DFT results

formula, space group, method, mean atomic volume [Å³ per atom], experiment
RbBiZnTe3, P21/m, r²SCAN+rVV10, 36, -
aluminum bromide, C2/m, r²SCAN+rVV10, 27, AlBr3 (P21/c): volume = 33.86 Å³/atom (diffraction)
Na2PbVCl6, R3, r²SCAN+U+rVV10, 25, -
HfZrN2, R-3m, DFT (r2SCAN), 12, -
Ti6IrAs2, P-62m, DFT (r2SCAN), 16, -
BaSr4Au2, P21/m, DFT (r2SCAN), 41, -
Rb3Ag2Br7, I4/mmm, r²SCAN+rVV10, 32, -
Sr2BiIrO6, P21/c, DFT (r2SCAN), 14, -
PbSn2I6, R-3m, r²SCAN+rVV10, 41, -
NaSrFe4As4, Cmmm, DFT (r2SCAN), 20, -
Ca8AgIn2, C2/m, DFT (r2SCAN), 33, -
SrYB12, Fm-3m, DFT (r2SCAN), 10, -